First-principles data

With DFT (r2SCAN), we obtain for La4Sc3AlO12 [P2_1/c] (remark: without LO-TO splitting) a highest Γ-point phonon frequency of 713 cm⁻¹.
Calculations on Sc4TiO8 [Amm2] with DFT (r2SCAN) (remark: without LO-TO splitting) yield a highest Γ-point phonon frequency of 723 cm⁻¹.
Calculations on Zn3HfTi2N6 [P31m] with r2SCANh (remark: without LO-TO splitting) yield a highest Γ-point phonon frequency of 723 cm⁻¹.
With r2SCANh, we obtain for CsLu4Ga3Sn2O15 [P3] (remark: without LO-TO splitting) a highest Γ-point phonon frequency of 683 cm⁻¹.
With r2SCAN0, we obtain for Ba2Mg(BO3)2 [R-3m] (remark: without LO-TO splitting) a highest Γ-point phonon frequency of 1269 cm⁻¹.
Calculations on Cs3TaNb2O6F6 [Pc] with DFT (r2SCAN) (remark: without LO-TO splitting) yield a highest Γ-point phonon frequency of 940 cm⁻¹.
With DFT (r2SCAN), we obtain for NaAlO2 [I-42d] (remark: without LO-TO splitting) a highest Γ-point phonon frequency of 811 cm⁻¹.
With DFT (r2SCAN), we obtain for NaTaO3 [R3c] (remark: without LO-TO splitting) a highest Γ-point phonon frequency of 954 cm⁻¹.
Calculations on TiS2 [P63/mmc] with HSE06+D3 (remark: without LO-TO splitting) yield a highest Γ-point phonon frequency of 442 cm⁻¹.
Calculations on Cu3Ta7O19 [P63/m] with r2SCANh (remark: without LO-TO splitting) yield a highest Γ-point phonon frequency of 1016 cm⁻¹.
Calculations on CsScSnS4 [C2/m] with HSEsol (remark: without LO-TO splitting) yield a highest Γ-point phonon frequency of 361 cm⁻¹.
Calculations on R-phase BiFeO3 with PBEsol+U (remark: without LO-TO splitting) yield a highest Γ-point phonon frequency of 620 cm⁻¹. Experiment gives it a highest zone-centre phonon of 598.84 cm⁻¹ (R3c, E mode, highest Raman-active mode).
Calculations on LaSc3C3 [R3c] with HSEsol (remark: without LO-TO splitting) yield a highest Γ-point phonon frequency of 586 cm⁻¹.
Calculations on LiF [P63/mmc] with DFT (r2SCAN) (remark: without LO-TO splitting) yield a highest Γ-point phonon frequency of 452 cm⁻¹. As measured, LiF (Fm-3m) has a highest zone-centre phonon of 305.2 cm⁻¹.
With r2SCANh, we obtain for Sn3GeS4 [R3] (remark: without LO-TO splitting) a highest Γ-point phonon frequency of 308 cm⁻¹.
With r2SCANh, we obtain for BaIn2O4 [Pna21] (remark: without LO-TO splitting) a highest Γ-point phonon frequency of 658 cm⁻¹.
With DFT (r2SCAN), we obtain for Heusler Fe2VAl (remark: without LO-TO splitting) a highest Γ-point phonon frequency of 394 cm⁻¹.
With PBE0, we obtain for LuSc3O6 [Ia-3] (remark: without LO-TO splitting) a highest Γ-point phonon frequency of 666 cm⁻¹.
With DFT (r2SCAN), we obtain for cubic In2O3 (remark: without LO-TO splitting) a highest Γ-point phonon frequency of 620 cm⁻¹. Measurements on In2O3 (Ia-3) find a highest zone-centre phonon of 628 cm⁻¹ (cubic bixbyite, powder, 300 K, Raman scattering).
Calculations on SrAgP [P63/mmc] with r2SCAN+rVV10 (remark: without LO-TO splitting) yield a highest Γ-point phonon frequency of 249 cm⁻¹.
Calculations on Mg4MnTe4S [I-4] with r2SCAN+rVV10 (remark: without LO-TO splitting) yield a highest Γ-point phonon frequency of 317 cm⁻¹.
Calculations on Al7O3(PO4)5 [P1] with DFT (r2SCAN) (remark: without LO-TO splitting) yield a highest Γ-point phonon frequency of 1274 cm⁻¹.
With r2SCANh, we obtain for LiNbO2F2 [P2_1] (remark: without LO-TO splitting) a highest Γ-point phonon frequency of 927 cm⁻¹.
With DFT (r2SCAN), we obtain for Ga4V2O11 [P2_1/c] (remark: without LO-TO splitting) a highest Γ-point phonon frequency of 1035 cm⁻¹.